First-principles data

Mo₈Ru (space group I4/mmm) was studied in v2-sregTM, where its DOS within ~0.4 eV of E_F equals 0.851 states/eV per atom.

Within SCAN+rVV10, Cr_{Nb} in Ta₂NbWC₃ (space group R3m) (1 in 4) is found to have a DOS within ~0.4 eV of E_F of 0.380 states/eV per atom, a spin polarization near the Fermi level of 3.94 %, a total magnetic moment per cell of 1.853 μB and a largest single-site spin moment (m_max) of 2.360 μB.

Experimentally, Ni3Al (Pm-3m) has an ordered moment of 0.075 μB (cubic Cu3Au type (L1_2), for Ni, magnetisation). L12 trinickel aluminide was studied in r²SCAN, where its DOS within ~0.4 eV of E_F equals 0.610 states/eV per atom, its spin polarization near the Fermi level equals -51.30 % and its largest single-site spin moment (m_max) equals 0.349 μB.

Within r²SCAN+SOC, NiAs-type titanium monosulphide is found to have a DOS within ~0.4 eV of E_F of 0.611 states/eV per atom.

Rb substituting for Ba in BaAuGe (space group P63/mmc) (25% Rb) was studied in r²SCAN, where its DOS within ~0.4 eV of E_F equals 0.696 states/eV per atom.

Sn substituting for Si in Ti8Si2C3N3 (space group P-3m1) (25% Sn) was studied in r²SCAN+SOC, where its DOS within ~0.4 eV of E_F equals 0.324 states/eV per atom.

Co₂Pd (space group I4/mmm) was studied in BLYP, where its DOS within ~0.4 eV of E_F equals 0.975 states/eV per atom, its spin polarization near the Fermi level equals -65.27 % and its largest single-site spin moment (m_max) equals 1.808 μB.

TaVRh6 (space group P4/mmm) was studied in rMS-RPBEl, where its DOS within ~0.4 eV of E_F equals 0.565 states/eV per atom.

V_{Ti}⁰ in TiTa₂Fe₃ (space group P4/mmm) (24-atom cell) was studied in r²SCAN (remark: doubtful), where its DOS within ~0.4 eV of E_F equals 0.813 states/eV per atom, its spin polarization near the Fermi level equals 15.61 %, its total magnetic moment per cell equals 13.56 μB and its largest single-site spin moment (m_max) equals 2.095 μB.

Sb substituting for Ti in TiMoSSe3 (space group P-6m2) (1 in 6) was studied in GFN1-xTB (tight binding) (remark: doubtful: it relaxed to a cell whose proportions differ from the given one's by over 8%), where its DOS within ~0.4 eV of E_F equals 0.598 states/eV per atom.

Within mBEEF, Snᵢ⁰ in Ba₃Zn₂Sn₂ (space group C2/m) (28-atom cell) is found to have a DOS within ~0.4 eV of E_F of 0.541 states/eV per atom.

Within PBEsol, a neutral Hf vacancy (site 1 of 2) in Hf3ZrCo4 (space group R-3m) (32-atom cell) is found to have a DOS within ~0.4 eV of E_F of 0.875 states/eV per atom, a spin polarization near the Fermi level of -0.85 %, a total magnetic moment per cell of 6.091 μB and a largest single-site spin moment (m_max) of 0.682 μB.

Within LDA, V_{Mo}⁰ (site 5 of 8) in Mo₈P₅ (space group Pm) (26-atom cell) is found to have a DOS within ~0.4 eV of E_F of 0.602 states/eV per atom.

S substituting for P (site 2 of 2) in La4P3F (space group Cmmm) (1 in 12) was studied in r²SCAN, where its DOS within ~0.4 eV of E_F equals 0.419 states/eV per atom.

V_{Sc}⁰ (site 1 of 2) in Sc₃SiSe₂ (space group C2/c) (36-atom cell) was studied in HSEsol, where its DOS within ~0.4 eV of E_F equals 0.184 states/eV per atom.

LaRh₆In₅ (space group Cmmm) was studied in r²SCAN, where its DOS within ~0.4 eV of E_F equals 0.373 states/eV per atom.

Within HSE06, Ti₂VGe₂ (space group P4/mbm) is found to have a DOS within ~0.4 eV of E_F of 0.429 states/eV per atom.

Within HSE06, Alᵢ⁰ in Ba₂MgZn₃Al₄ (space group P4̄m2) (30-atom cell) is found to have a DOS within ~0.4 eV of E_F of 0.338 states/eV per atom.

In_{Sn} in Nb₄SnC₂P (space group P6̄m2) (1 in 4) was studied in r²SCAN, where its DOS within ~0.4 eV of E_F equals 0.413 states/eV per atom.

Within PBEsol, Ge_{Cu}⁰ (site 2 of 3) in La₂AgCu₄Ge₃ (space group P4̄m2) (30-atom cell) is found to have a DOS within ~0.4 eV of E_F of 0.429 states/eV per atom.

IrCo₄Pt (space group C2) was studied in r²SCAN, where its DOS within ~0.4 eV of E_F equals 0.964 states/eV per atom, its spin polarization near the Fermi level equals -56.91 % and its largest single-site spin moment (m_max) equals 1.985 μB.

Within PBEsol, V_{Sc}⁰ in Sc₂TaRh₉ (space group P4/mmm) (48-atom cell) is found to have a DOS within ~0.4 eV of E_F of 0.928 states/eV per atom.

Within AM05, a neutral Ga vacancy in TiRhPdGa (space group I-4m2) (32-atom cell) (remark: doubtful: the average over energy may be far from the value at the Fermi level itself, and can even change the other way) is found to have a DOS within ~0.4 eV of E_F of 0.495 states/eV per atom.

Within r²SCAN+D3(BJ), W_{Pt}⁰ (site 1 of 2) in WMo₅Ir₄Pt₂ (space group Pmm2) (48-atom cell) is found to have a DOS within ~0.4 eV of E_F of 0.637 states/eV per atom.